First-principles data

Formula & Symmetry & Case & Functional & Remark & Result & experimental value \\
\hline
SrSn3 & R-3m, rhombohedral & element: Sn & r2SCAN & - & mean screening shift of Sn 3d5/2 0.19 eV & - \\
LiZrTe2 (10-10) surface & P-3m1, trigonal & - & r²SCAN+D4 & - & work function 4.43 eV & - \\
Pb12Bi2Se15 & R-3m & - & HSE06 with spin-orbit coupling where it matters, at 300 K & - & density-of-states mass of the electrons in HSE06 0.73 mₑ & - \\
Ca2Mg2Cu6Zn9 & R-3m, rhombohedral & - & r2SCAN & - & magnetic moment 0.00 μB/atom & - \\
AlRuSbS2 & Pca2_1, orthorhombic & - & r²SCAN+rVV10 & - & volume 18.5 Å³/atom & - \\
ordered BeTe0.5Se0.5 (2 1 0) surface & Pna2_1, orthorhombic & - & r2SCAN & - & surface energy 0.42 J/m2 & - \\
CrRuB4 & Pmma & (011) surface, no spin & r2SCAN & - & surface energy 2.94 J/m2 & - \\
ordered Ta0.5Nb0.5N & P-6, hexagonal & - & r2SCAN & - & root-mean-square Fermi velocity 5.89 10⁵ m/s; plasma frequency along a 2.79 eV; plasma frequency along b 2.79 eV; plasma frequency along c 2.95 eV & - \\
Ac2S3 & R-3c & temperature: 300, mass of: S, mass: 227.0 & Boltzmann equation in r²SCAN, with S's mass set to 227 & - & share of the lattice thermal conductivity that is tunnelling between modes at 300 K by the Boltzmann equation in r2SCAN, with one element's mass changed 6.43 %; share of the heat-carrying phonons' scattering that is by four-phonon collisions at 300 K by the Boltzmann equation in r2SCAN, with one element's mass changed 7.1 %; free path beyond which half of the heat is carried at 300 K by the Boltzmann equation in r2SCAN, with one element's mass changed 31.7 nm; lattice thermal conductivity along a at 300 K by the Boltzmann equation in r2SCAN, with one element's mass changed 1.78 W/(m K); lattice thermal conductivity along b at 300 K by the Boltzmann equation in r2SCAN, with one element's mass changed 1.78 W/(m K); lattice thermal conductivity along c at 300 K by the Boltzmann equation in r2SCAN, with one element's mass changed 1.94 W/(m K) & - \\
Pb3SbTe2 & Immm, orthorhombic & - & r²SCAN+rVV10, for the best-conducting or the mean polarisation & above a zero of ε1 at 1.60 eV that is too damped to count & energy of the lowest plasmon for the best-conducting or the mean polarisation 5.57 eV & - \\
GeS2 & Cmmm, orthorhombic & - & r²SCAN+rVV10 & - & formation energy -0.36 eV/atom & GeS2 (phase not stated): formation enthalpy = -125.4 kJ/mol (298 K) \\
Cs4GaAlBi4 & Pnma & - & r2SCAN & - & volume 45.9 Å³/atom & - \\
LiPd2Cu2 & R-3m & - & r2SCAN & - & formation energy -0.23 eV/atom & - \\
V2O3 & Ibca, orthorhombic & - & r²SCAN+U & - & shear modulus 87 GPa; Young's modulus 229 GPa & V2O3 (α-Al2O3 type (trigonal), R-3c): shear modulus = 81.2 GPa (single crystal, 298 K, Hill average, ultrasonic pulse) \\
ordered Hf0.2Ti0.8N & I4/m, tetragonal & - & r2SCAN & - & shear modulus 180 GPa; Young's modulus 447 GPa & Hf0.2Ti0.8N (alloy, Fm-3m): Young's modulus = 447 GPa (film, Berkovich nanoindentation) \\
MgZrN2 & R-3m, rhombohedral & - & r2SCAN & - & bulk modulus 190 GPa & - \\